Simulation summary

## hexagonal Y$_2$ReAl$_3$ (space group P6$_3$/mmc)
r2SCAN+rVV10 results
bulk modulus B: 109 GPa

## Tl3AsSe3 (space group R3m), (10-11) surface
DFT-r2SCAN results
surface formation energy: 0.14 J m⁻²

## monoclinic Sr(SCN)$_2$ (space group C2/c)
DFT-r2SCAN results
bulk modulus B: 27 GPa

## Ag3BiSe4 (space group P-1)
r2SCAN+rVV10 results
formation energy from the elements: -0.10 eV/atom

## orthorhombic Pb$_2$MgO$_3$(1 0 0) (space group Pnma)
DFT-r2SCAN results
surface formation energy: 0.39 J m⁻²

## V3W6Mo2 (space group C2/m)
DFT-r2SCAN results
atomic volume: 15.1 Å3/atom

## hexagonal ScNiSn(10$\bar{1}$0) (space group P$\bar{6}$2c), ISPIN = 1
DFT-r2SCAN results
surface formation energy: 1.49 J m⁻²

## 6H-SiC (space group P6$_3$mc), copper atom occupying a silicon lattice site (Cu$_{\mathrm{Si}}$)
the study of a defect (r2SCAN, against HSE06's band edges) results
mid-gap defect formation energy in the most favourable chemical-potential limit: 4.66 eV

## Cs2Mo3O10 (space group C2/c)
derived from HSE06, and from the study of self-trapping (r2SCAN, with the carrier's self-interaction removed), with any spin-orbit correction results
calculated bandgap with any SOC correction, minus the depth of the electron polaron level: 3.27 eV

## tetragonal Co$_3$Al$_2$Si(1 0 2) (space group P4/mmm)
DFT-r2SCAN results
surface formation energy: 2.36 J m⁻²

## hexagonal Sc$_{10}$Ge$_3$Te$_3$(10$\bar{1}$2) (space group P$\bar{6}$2m)
r2SCAN+rVV10 results
work function: 3.53 eV

## LaMg3Ag2 (space group P6/mmm)
r2SCAN+rVV10 results
magnetization M: 0.00 μB/atom

## trigonal Rb$_2$PtC$_2$ (space group P$\bar{3}$m1)
the study of doping limits (r2SCAN+rVV10, against HSE06's band edges) results
n-type pinning energy below the CBM: -0.84 eV
Fermi-level limit for hole doping, measured upward from the top of the valence band: 0.50 eV
max(n-type doping limit below CBM, p-type doping limit above VBM): 0.50 eV

## cubic CsAg(2 1 1) (space group Pm$\bar{3}$m)
DFT-r2SCAN results
remark: perhaps lowered by a distortion
surface formation energy: 0.13 J m⁻²

## triclinic Sr$_2$La$_8$SnSi$_5$O$_{26}$ (space group P1)
DFT-r2SCAN results
atomic volume: 14.4 Å3/atom

## La2MgNiO6 (space group R-3), (11-20) surface
r2SCAN+rVV10 results
E$_{vac}$ − E$_{CBM}$ (semilocal DFT): 5.06 eV
ionization energy (IE) calculated with a semilocal XC functional: 6.73 eV

## rhombohedral ScCl$_3$ (space group R$\bar{3}$)
rev-vdW-DF2 results
atomic volume: 25.6 Å3/atom
observed: volume = 26.11 Å³/atom (293 K, diffraction)

## orthorhombic MoNiB$_2$(0 0 1) (space group Pnma)
RPBE results
remark: on (001), next to B, Mo and Ni
RPBE activation energy for N$_2$* dissociation: 3.21 eV
dissociative adsorption barrier of gas-phase N$_2$ (RPBE): 2.70 eV
final-state energy E$_{FS}$ for N$_2$ dissociation (adjacent fragments, RPBE): 2.20 eV
RPBE transition-state energy for N$_2$ dissociation: 2.703 eV

## trigonal MgZnNiTi$_3$O$_9$ (space group P3), neutral vacant titanium site (Vac$_{\mathrm{Ti}}$), Ti-rich
r2SCAN+U results
formation energy E$_f$: 13.22 eV

## cubic TiPtZn$_2$ (space group F$\bar{4}$3m)
DFT-r2SCAN results
magnetization M: 0.00 μB/atom

## monoclinic UZr$_2$N$_3$ (space group C2/m)
DFT-r2SCAN results
remark: 100% if the elements aren't told apart
relative area of the most exposed facet family in the Wulff construction: 66 %

## Bi5CuS8 (space group C2)
r2SCAN+rVV10 results
bulk modulus B: 52 GPa

## orthorhombic CdInAlO$_4$ (space group Cmcm), gap: HSE06, wavelength: 589, thickness: 500
r2SCAN with independent particles and HSE06's gap, where absorption reaches 1 per μm results
remark: by direct transitions alone, 0.52 eV above the indirect gap
E(α = 1 μm⁻¹): 3.37 eV

## Zr16O (space group P3m1), no spin
DFT-r2SCAN results
formation energy from the elements: -0.28 eV/atom